Formula & Symmetry & Case & Functional & Remark & Result & lab value \\
\hline
orthorhombic NbWB$_2$ & Amm2 & - & PBEsol & - & N(E) within ~0.2 eV of E$_F$ 0.368 states/eV per atom; avg. Fermi velocity v$_F$ 5.968 10⁵ m/s & - \\
hexagonal TaSe$_2$ & P6$_3$/mmc & - & r2SCAN+rVV10 & - & N(E) within ~0.2 eV of E$_F$ 0.766 states/eV per atom; polycrystalline shear modulus in the Voigt-Reuss-Hill approximation 26.35 GPa; VRH-averaged elastic modulus E 66.79 GPa; elastic constant C$_{11}$ 168.6 GPa; elastic constant C$_{12}$ 56.28 GPa; elastic constant C$_{13}$ 7.03 GPa & - \\
PdO2 & I41/amd & -1.5% uniaxial strain along [001], other dimensions held & PBE & - & N(E) within ~0.2 eV of E$_F$ 0.589 states/eV per atom; total energy per atom referenced to zero strain 2.279 meV/atom; uniaxial normal stress (compression negative) -3.270 GPa & - \\
cubic FeRhAl$_2$ & Fm-3m & in the LiRhAl$_2$ lattice & r2SCAN & doubtful & N(E) within ~0.2 eV of E$_F$ 0.548 states/eV per atom; spin polarization around the Fermi energy -59.02 %; maximum local spin moment 1.176 μ_B & - \\
cubic Mn$_3$NiN & Pm-3m & - & SCAN & - & N(E) within ~0.2 eV of E$_F$ 0.577 states/eV per atom; spin polarization around the Fermi energy -41.18 %; maximum local spin moment 3.418 μ_B & - \\
trigonal SnBiBr & P3m1 & under 1 GPa pressure & LDA & - & N(E) within ~0.2 eV of E$_F$ 0.418 states/eV per atom; avg. Fermi velocity v$_F$ 8.143 10⁵ m/s & - \\
fcc Co & - & - & WC & - & N(E) within ~0.2 eV of E$_F$ 1.125 states/eV per atom; avg. Fermi velocity v$_F$ 3.777 10⁵ m/s; spin polarization around the Fermi energy -68.67 %; maximum local spin moment 1.597 μ_B & Co (cubic close-packed (fcc), nanocrystalline, Fm-3m): ordered moment = 1.8 μB (film, 21.6 nm, for Co, 300 K, SQUID magnetometry) \\
trigonal Ru$_4$Pt & P-3m1 & under biaxial strain of -1% in the (0001) plane & PBE & - & N(E) within ~0.2 eV of E$_F$ 0.951 states/eV per atom; total energy per atom referenced to zero strain 5.233 meV/atom; mean biaxial stress (tension positive) -6.077 GPa & - \\